Simulation summary

Al2Ru in Fddd, No. 70 by PBEsol => unit-cell edge length a 4.702 Å, unit cell dimension b 7.976 Å, c lattice constant 8.772 Å, calculated density 6.260 g/cm^3, average nearest-neighbor distance 2.567 Å; vs experimental value: a = 4.715 Å (on the paper's own axes), density = 6.206 g/cm³ (X-ray)
CuBa2O2Cl in R-3m, No. 166 by PBEsol => unit-cell edge length a 4.232 Å, c lattice constant 28.12 Å, calculated density 4.633 g/cm^3, average nearest-neighbor distance 2.290 Å, smallest first-neighbour distance of chlorine 3.287 Å, maximum distance from Cl to its first-shell neighbors 3.287 Å; vs experimental value: a = 4.264, c = 28.57 Å (diffraction)
hexagonal MoP by PBEsol => unit-cell edge length a 3.209 Å, c lattice constant 3.173 Å, calculated density 7.447 g/cm^3, average nearest-neighbor distance 2.439 Å; vs experimental value: a = 3.223, c = 3.191 Å (diffraction), density = 7.34 g/cm³ (hexagonal, 298 K)
PdTe2 in P-3m1, No. 164, at p = 1 GPa by PBEsol => unit-cell edge length a 4.027 Å, c lattice constant 5.035 Å, calculated density 8.492 g/cm^3, average nearest-neighbor distance 2.691 Å, smallest first-neighbour distance of palladium 2.691 Å, maximum distance from Pd to its first-shell neighbors 2.691 Å; vs experimental value: PdTe2 (Cd(OH)2 type, P-3m1) at ambient pressure: a = 4.037, c = 5.126 Å (293 K, X-ray powder diffraction); PdTe2 (CdI2 type, P-3m1) at ambient pressure: density = 8.29 g/cm³ (polycrystal)
ordered Sc0.5Al0.5N in P4/nmm, No. 129, +1.6% (001) biaxial strain by r2SCAN => unit-cell edge length a 3.131 Å, c lattice constant 8.356 Å, calculated density 4.053 g/cm^3, average nearest-neighbor distance 1.988 Å, smallest first-neighbour distance of scandium 2.112 Å, maximum distance from Sc to its first-shell neighbors 2.314 Å
shandite-type In2Ni3S2 by PBEsol => unit-cell edge length a 5.319 Å, c lattice constant 13.39 Å, calculated density 7.133 g/cm^3, average nearest-neighbor distance 2.300 Å; vs experimental value: a = 5.365, c = 13.541 Å (powder XRD)
halite (NaCl) by PBEsol => unit-cell edge length a 5.594 Å, calculated density 2.217 g/cm^3, average nearest-neighbor distance 2.797 Å, average bond length from Na to its 6 closest atoms 2.797 Å; vs experimental value: a = 5.64 Å (cubic), density = 2.16 g/cm³ (halite, 298 K)
YBi2O4Cl in P4/mmm by PBEsol => unit-cell edge length a 3.849 Å, c lattice constant 8.827 Å, calculated density 7.698 g/cm^3, average nearest-neighbor distance 2.383 Å; vs experimental value: a = 3.85, c = 8.884 Å (synchrotron powder XRD)
3R-InAgO2 by PBEsol => unit-cell edge length a 3.275 Å, c lattice constant 18.83 Å, calculated density 7.255 g/cm^3, average nearest-neighbor distance 2.093 Å, smallest first-neighbour distance of indium 2.174 Å, maximum distance from In to its first-shell neighbors 2.174 Å; vs experimental value: a = 3.276, c = 18.875 Å (3-layer polytype, powder X-ray diffraction)
oldhamite (CaS) by PBEsol => unit-cell edge length a 5.639 Å, calculated density 2.672 g/cm^3, average nearest-neighbor distance 2.819 Å, smallest first-neighbour distance of calcium 2.819 Å, maximum distance from Ca to its first-shell neighbors 2.819 Å; vs experimental value: a = 5.697 Å, density = 2.58 g/cm³ (oldhamite, specific gravity)
LiI in Fm-3m by r2SCAN => unit-cell edge length a 5.995 Å, calculated density 4.127 g/cm^3, average nearest-neighbor distance 2.997 Å, average bond length from I to its 6 closest atoms 2.997 Å; vs experimental value: a = 6 Å (rock salt, X-ray diffraction), density = 4.08 g/cm³ (298 K, Eu-activated)
half-Heusler PdScSb, at p = 3 GPa by PBEsol => unit-cell edge length a 6.241 Å, calculated density 7.462 g/cm^3, average nearest-neighbor distance 2.703 Å, smallest first-neighbour distance of scandium 2.703 Å, maximum distance from Sc to its first-shell neighbors 2.703 Å, volume strain ε_V -2.482 %